First-principles data

Crystal	Space group	Case	experiment	Functional	Volume per atom [A^3/atom]
In6AlAs4Sb3	Imm2	-0.5% biaxial strain in the (001) plane	-	PBE+D3(BJ)	30.5
ordered Na0.5Li0.5NbO3	R3	-	-	SevenNet-l3i5 (machine-learned potential)	12.5
ordered Hf0.5Zr0.5SiO4	Pm	-	-	MACE-MPA-0 (machine-learned potential)	10.4
CoNi2Si6	P-3m1	-0.75% biaxial strain in the (0001) plane	-	revPBE	13.3
InTiLa2O6	P4/mmm	-	-	MACE-MPA-0 (machine-learned potential)	13.4
ScLuCaTe2Se2	P2/m	-	-	PET-OMat-S (machine-learned potential)	29.7
ordered HfS0.25Se1.5Te0.25	P3m1	-	-	PBE+D3(BJ)	24.3
ordered Sn0.125Si0.875	R3	-	-	PET-OMAD-S (machine-learned potential)	19.1
Cd3STe2	I-4m2	+2% biaxial strain in the (100) plane	-	Stillinger-Weber (force field)	31.5
NiCoRu2Si8	Cm	-2% uniaxial strain along [001]	-	DFT-PBEsol	13.4
NiMnP	P-62m	-	-	DFT-PBEsol	10.9
ScBiAu2O4	P-3m1	-0.75% biaxial strain in the (0001) plane	-	DFT-PBEsol	15.4
CeSi	Pnma	-	volume = 24.42 Å³/atom (diffraction)	DFT-PBE	23.3
wurtzite BeO	P63mc	-	volume = 6.90 Å³/atom (diffraction)	DFT-PBEsol	6.9
LaAgO2	P-6m2	-3% biaxial strain in the (0001) plane	-	DFT-PBE	17.7
BaPdCdCu	F-43m	-	-	SevenNet-0 (machine-learned potential)	23.6
ordered Hf0.25Zr0.75O2	Pmm2	-	-	DFT-PBEsol	20.9
CoNiSi4	R-3m	+1.5% uniaxial strain along [11-20]	-	MACE-MPA-0 (machine-learned potential)	13.2
Ga3PAs2	Imm2	-	-	PET-OMat-S (machine-learned potential)	22.8
Al2InAs3	P3m1	-	-	DFT-PBEsol	24.6
TaBiSr2O6	P2_1/c	-	-	vdW-DF-C09	14.9
ordered In0.8Ga0.2P0.6Sb0.4	R3m	-1.5% biaxial strain in the (11-20) plane	-	DFT-PBEsol	27.4
ordered InTe0.5S0.5	Ima2	at 4 GPa	-	PET-OMat-S (machine-learned potential)	26.5
Cd2Zn2S3Se	R3m	-1.5% uniaxial strain along [0001]	-	DFT-r2SCAN	23.0
BiI (bismuth(I) iodide)	P6_3/mmc	-	BiI (C2/m): volume = 39.31 Å³/atom (diffraction)	PBE+D3(BJ)	46.1
ordered Ge1.5Si1.5N4	Pm	+1.5% biaxial strain in the (001) plane	-	DFT-r2SCAN	11.6
TaAu3S2Te2	Cmm2	-2.4% biaxial strain in the (010) plane	-	DFT-r2SCAN	27.5
NiIrGe2	Pmn2_1	-	-	PET-OMAD-S (machine-learned potential)	14.4
GaCuSSe	Aem2	-	-	PET-OMAD-S (machine-learned potential)	19.9
ordered Si0.5Ge0.5C7	Imm2	-	-	DFT-PBE	7.1
Pb2Mo	P6_422	-2.25% uniaxial strain along [1-100]	-	DFT-PBE	22.3
ordered W1.5Mo1.5BP	Amm2	+2% biaxial strain in the (001) plane	-	DFT-PBEsol	13.0